Simulation summary

Crystal  Space group  Case  Theory  Remark  Result  observed
β-magnesium molybdate  -  substitutional Pd on the Mg site (PdMg) (site 1 of 2), 1 out of 4  PBEsol+U  doubtful  calculated max. energy gap near EF 1.553 eV  MgMoO4 (C2/m): optical gap = 4.97 eV (the energy at which the edge's Urbach tails converge, from 100 to 500 K, by optical absorption, on a single crystal)
Na2PdCrF7  Imma  -  DFT-PBEsol  doubtful: a missing or small moment may come from starting with too little spin, or none  magnetic moment 0.09 μB/atom  -
LiUN2 (lithium uranium nitride)  I4_1/amd, no. 141  (001) facet, film 11.0 angstroms in thickness  TASK  -  magnetic moment 0.25 μB/atom  -
Heusler ScPd2In  Fm-3m, no. 225  (110) facet, film 4.6 angstroms in thickness  HISS  doubtful: it includes the strain energy of another functional's geometry  γ_surf 1.24 J m-2  -
Zr3TiN4H4  I4mm, no. 107  -  MS0  -  median photon energy of the optical transitions 5.001 eV  -
Mn-Ir compound MnIr4  I4/m, no. 87  (001) facet, film 3.8 angstroms in thickness  hybrid DFT (HSE06)  not the ground state; doubtful: it includes the strain energy of another functional's geometry  γ_surf 2.74 J m-2  -
ordered InP0.5As0.5  P3m1, no. 156  neutral P vacancy defect (VP), relative to the pure elements, supercell of 36 atoms  DFT (r2SCAN)  doubtful  E_form 2.75 eV  -
HgZnO2  I-42d  (110) surface, 8.8 Å film  DFT (r2SCAN)  -  γ_surf 0.56 J m-2  -
B2 IrAl  Pm-3m  Zn substituting for Ir, 1 in 16  MS0  -  electronic density of states near the Fermi level (within about 0.4 eV) 0.223 states/eV per atom  -
CaCu2Ge (calcium copper germanide)  P6_3/mmc, no. 194  (10-10) facet, film 10.7 angstroms in thickness  DFT-PBEsol  -  γ_surf 1.34 J m-2  -
RbKPdBr4 (rubidium potassium palladium bromide)  Pmmm, no. 47  substitutional Cl on the Br site (ClBr), 1 out of 16  r²SCAN+SOC  -  substitution energy E_sub -0.27 eV  -
KHfTe2 (potassium hafnium telluride)  R3m, no. 160  -  DFT (LDA)  -  electronic density of states near the Fermi level (within about 0.4 eV) 0.493 states/eV per atom  -
Nb-Ir-Rh compound Nb5IrRh4  P4/mmm, no. 123  (101) facet, film 8.4 angstroms in thickness  hybrid DFT (HSE06)  doubtful  electronic density of states near the Fermi level (within about 0.2 eV) 0.605 states/eV per atom  -
La-Co compound LaCo  R-3m, no. 166  substitutional Ni on the Co site (NiCo), 1 out of 14  hybrid DFT (HSE06)  -  substitution energy E_sub -1.11 eV  -
Pt-Ni-Al compound PtNiAl3  P3m1, no. 156  substitutional Ir on the Pt site (IrPt), 1 out of 6  optB88-vdW  -  electronic density of states near the Fermi level (within about 0.4 eV) 0.247 states/eV per atom  -
molybdenum disilicide  Pnma, no. 62  substitutional As on the Si site (AsSi) (10-fold site), 1 out of 16  hybrid DFT (HSE06)  -  substitution energy E_sub 0.68 eV  -